Q: What does optB86b-vdW give for K₁₃Cu₁₅Te₁₄ (P3, no. 143)?
A: The ρ is 4.53 g/cm³.

Task: estimate the r²SCAN+U result for Cu2VO3 (C2/m).
Answer: highest magnetic moment on any atom 1.20 Bohr magnetons, magnetization 0.17 T, spin polarization ratio at the Fermi energy (absolute value) 100 % and ferromagnetic stabilization energy relative to the lowest competing magnetic order -44 meV per magnetic atom

Task: estimate the DFT (r2SCAN) result for the FeNi₅Ge₂ (105) surface (I4₁/amd, no. 141).
Answer: surface formation energy 1.83 J m-2

Q: What does DFT (r2SCAN) give for Ag3PdGaO4 (C2/m)?
A: The formation energy from the elements is -0.80 eV per atom.

Q: What does DFT (r2SCAN) give for CuNiGaS₃ (C222₁, no. 20)?
A: The calculated Eg^dir is 0.58 eV and the calculated Eg^SOC is 0.49 eV.

Task: estimate the r²SCAN+U+rVV10 result for FeScSb₂O₆ (P1̄, no. 2).
Answer: highest magnetic moment on any atom 3.42 Bohr magnetons, magnetization 0.00 T and ferromagnetic stabilization energy relative to the lowest competing magnetic order -15 meV per magnetic atom

Task: estimate the DFT (r2SCAN) result for Ba₃YInSb₄ (P2₁2₁2₁, no. 19).
Answer: formation energy from the elements -1.12 eV per atom

Q: What does DFT (r2SCAN) give for c-Zr₃N₄?
A: The ρ is 7.04 g/cm³, the decomposition energy (negative if stable) is 61 meV atom⁻¹ and the E_coh is 6.92 eV per atom.
When it is measured, the density is 7.15 g/cm³ (cubic (c-Zr3N4)).

Task: estimate the DFT (r2SCAN) result for beta-CuI (P6₃mc, no. 186).
Answer: net magnetic moment μ 0.00 μB per atom

Q: What does r²SCAN+rVV10 give for AlPS₄ (P4̄2c, no. 112)?
A: The modulus of rigidity (G) is 11 GPa and the Young's modulus E is 28 GPa.

Task: estimate the r²SCAN+rVV10 result for Tl₂HgSnTe₄ (I4̄2m, no. 121).
Answer: net magnetic moment μ 0.00 μB per atom

Task: estimate the DFT (r2SCAN) result for rock-salt ZrP.
Answer: mean atomic volume 18.5 Å^3/atom
Measurements on ZrP (Fm-3m) find a volume of 18.30 Å³/atom (diffraction).